Simulation summary

| Compound | Space group | Case | Functional | Remark | Result | measured |
|---|---|---|---|---|---|---|
| Mg14GaSn | P-6m2 | neutral V_Mg defect (next to 1 Ga, 10 Mg and 1 Sn), cell size N_atoms = 32 | BLYP | - | N(E) within ~0.4 eV of E_F 0.430 states/eV per atom | - |
| Ti3ZnAl | Cmcm | - | PET-OMat-S (machine-learned potential) | - | bulk modulus 106 GPa | - |
| epsilon-GaSe | - | In_Se defect (site 2 of 2), 1 of 16 replaced | HSE06+D3(BJ) | doubtful | theoretical widest gap in the density of states around E_F 0.300 eV | undoped GaSe (P-6m2): band gap 2.0 eV (300 K) |
| ZrNb5N6 | R32 | neutral V_N defect, 48-atom supercell, elemental reference states | DFT (PBEsol) | - | formation energy 3.03 eV | - |
| alpha-CaF2 | - | Nb_Ca defect, 12.5% Nb substitution | TPSS | doubtful: the cell's symmetry or starting geometry may have kept it from a lower structure | theoretical E_gap (HOMO-LUMO) 0.000 eV | - |
| PdNiAu6 | I4/mmm | (100) face, 4.0 Å thin film | DFT (PBEsol) | - | theoretical E_gap 0.00 eV | - |
| ZrTiSn | I4/mmm | (100) face, 5.9 Å thin film | DFT (PBEsol) | - | nearest-neighbor distance averaged over all atoms 2.831 angstrom; slab thickness d between the centres of the outermost atoms 4.241 angstrom; minimum atomic pair distance r_min 2.718 angstrom | - |
| HfWMo2Si8 | Cmmm | neutral V_Si defect (next to 1 Hf, 4 Mo and 5 Si), 24-atom supercell, elemental reference states | DFT (r2SCAN) | - | formation energy 2.73 eV | - |
| SnGe2 | Imma | (001) surface, 12.0 Å film, hydrogen-capped | hybrid DFT (HSE06) | - | theoretical direct band gap 0.681 eV | - |
| MgCuVO4 | Cmcm | - | DFT (PBEsol) | - | length of lattice vector a 5.709 angstrom; b-axis lattice constant 8.604 angstrom; c 6.206 angstrom | a = 5.693, b = 8.706, c = 6.279 Å (single crystal, single-crystal X-ray diffraction, on the paper's own axes) |
| Mg5Se4Te | I4/m | - | DFT (PBEsol) | - | formation energy -1.16 eV atom⁻¹ | - |
| Sc3Pt2Sn3 | P-62m | - | hybrid DFT (HSE06) | - | theoretical E_gap 0.00 eV | - |
| Zr2Co6B | Fm-3m | Fe_Co defect, 1 of 24 replaced | r2SCAN+rVV10 | doubtful: it includes the strain energy of another functional's geometry | ΔE_sub 0.52 eV | - |
| Al5PSb4 | Cm | Ge_P defect, 1 of 5 replaced | DFT-LDA | doubtful: it includes the strain energy of another functional's geometry | ΔE_sub 1.39 eV | - |
| Cs2LaAgI6 | P-3m1 | - | DFT (r2SCAN) | - | m_e* 0.71 m_0 | - |
| RhSbS3 | P21/m | - | PET-MAD-S 1.6+D3(BJ) (machine-learned potential) | - | min. optical phonon freq. at Γ (imag. as negative) 64.32 cm-1 | - |